We ran SCAN on dimorphite (tetraarsenic trisulfide) (Pnma) and found that its enthalpy of formation is -0.16 eV/atom.
We ran BEEF-vdW, with its ensemble's spread on rock-salt lithium fluoride and found that its enthalpy of formation is -3.07 eV/atom. Measurements on LiF (Fm-3m) find a formation enthalpy of -147.45 kcal/mol (single crystal, 298.15 K).
We ran vdW-DF2 on silver iodate (Pca21) and found that its enthalpy of formation is -0.42 eV/atom. In experiments on AgIO3 (Pca21), the formation enthalpy is -42.02 kcal/mol (298 K).
We ran HSE06 hybrid DFT on beta-barium orthotitanate and found that its enthalpy of formation is -3.12 eV/atom. In the lab, it shows a formation enthalpy of -2233.4 kJ/mol (monoclinic, 298 K).
When Ba4Ag3Ge20 (Pm-3n) is calculated with r2SCAN+rVV10, the enthalpy of formation is -0.31 eV/atom.
When cadmium orthosilicate (Fddd) is calculated with vdW-DF2, the enthalpy of formation is -2.00 eV/atom.
We ran BLYP on Hg3AsS4Br (P63mc) (remark: it relaxed far from the starting structure) and found that its enthalpy of formation is -0.10 eV/atom.
When cubic thallium(I) iodide is calculated with r2SCAN+D4, the enthalpy of formation is -0.74 eV/atom. In the lab, TlI (Cmcm) shows a formation enthalpy of -123.8 kJ/mol (298 K).
When CaFeSi2O6 (C2/c) is calculated with r2SCAN+D3, the enthalpy of formation is -2.84 eV/atom. In the lab, CaFeSi2O6 (C2/c) shows a formation enthalpy of -678.9 kcal/mol (hedenbergite).
When rock-salt SrO (Fm-3m) is calculated with revTPSS, the enthalpy of formation is -2.77 eV/atom. In the lab, SrO (Fm-3m) shows a formation enthalpy of -600 kJ/mol (298 K).
We ran r2SCAN meta-GGA on CoF2 (P42/mnm) and found that its enthalpy of formation is -2.24 eV/atom. In the lab, CoF2 (P42/mnm) shows a formation enthalpy of -671.5 kJ/mol (tetragonal, 298 K).
When Ti2GeC MAX phase (P63/mmc) is calculated with LAK, the enthalpy of formation is -0.77 eV/atom.
We ran HSE06 hybrid DFT on AlB2-type CrB2 (P6/mmm) and found that its enthalpy of formation is -0.27 eV/atom. In the lab, it shows a formation enthalpy of -130 kJ/mol, or -0.449 eV/atom (298 K).
We ran optB88-vdW on CdI2-type cobalt bromide and found that its enthalpy of formation is -0.34 eV/atom. Experimentally, it has a formation enthalpy of -55 kcal/mol (298 K).
We ran r2SCAN0 on AlB2-type uranium diboride and found that its enthalpy of formation is -0.79 eV/atom. In experiments on it, the formation enthalpy is -164.43 kJ/mol, or -0.56807 eV/atom (298 K).
When potassium hydroxide (P21/c) is calculated with revPBE+D3, the enthalpy of formation is -1.39 eV/atom. In experiments on KOH (orthorhombic), the formation enthalpy is -425 kJ/mol, or -1.47 eV/atom.
We ran r2SCAN+rVV10 on YCd4O(BO3)3 (Cm) and found that its enthalpy of formation is -2.29 eV/atom.
We ran MS2 on Cs2CdSn3Se8 (P212121) and found that its enthalpy of formation is -0.70 eV/atom.
When Bi2Mo2O9 (P21/c) is calculated with r2SCAN+D4, the enthalpy of formation is -1.89 eV/atom.
When aluminium chloride (C2/m) is calculated with revTPSS (remark: it relaxed far from the starting structure), the enthalpy of formation is -1.58 eV/atom. In the lab, AlCl3 (C2/m) shows a formation enthalpy of -1.825 eV/atom (298.15 K).
We ran B3LYP on Li2Mo2O5(SeO3)2 (Pmn21) and found that its enthalpy of formation is -1.71 eV/atom.
When cobalt monoboride (Pnma) is calculated with r2SCANh, the enthalpy of formation is -0.14 eV/atom.
When langbeinite-type thallium cadmium sulfate is calculated with rev-vdW-DF2, the enthalpy of formation is -1.39 eV/atom.
When MnPSe3 (R-3) is calculated with optB88-vdW, the enthalpy of formation is -0.26 eV/atom.
We ran optB88-vdW on rhombohedral bismuth telluride (R-3m) and found that its enthalpy of formation is -0.22 eV/atom. Experiment gives Bi2Te3 (R-3m) a formation enthalpy of -77.4 kJ/mol, or -0.1604 eV/atom (298 K).
When strontium hexaboride (Pm-3m) is calculated with r2SCAN+D4, the enthalpy of formation is -0.53 eV/atom. When it is measured, the formation enthalpy is -50.4 kcal/mol, or -0.312 eV/atom (298 K).
We ran DFT (PBE) on rhenium tetraboride (P63/mmc) and found that its enthalpy of formation is -0.19 eV/atom.
We ran DFT (PBEsol) on Ag5SbS4 (Cmc21) and found that its enthalpy of formation is -0.10 eV/atom.
When δ-yttrium(III) sulfide (P21/m) is calculated with HSE06 hybrid DFT, the enthalpy of formation is -2.33 eV/atom. As measured, Y2S3 (P21/m) has a formation enthalpy of -1180 kJ/mol (298 K).
We ran r2SCAN meta-GGA on tetragonal PTO and found that its enthalpy of formation is -2.54 eV/atom. In experiments on PbTiO3 (P4mm), the formation enthalpy is -2.4847 eV/atom (macedonite, 298.15 K).
We ran LAK on Ir3Ge7-type molybdenum antimonide and found that its enthalpy of formation is 0.09 eV/atom.
When Cu12Sb4S13 tetrahedrite is calculated with r2SCAN+D3, the enthalpy of formation is -0.30 eV/atom. Experimentally, Cu12Sb4S13 (I-43m) has a formation enthalpy of -929.8 kJ/mol (powder, 298 K, EMF with a Cu+ solid electrolyte).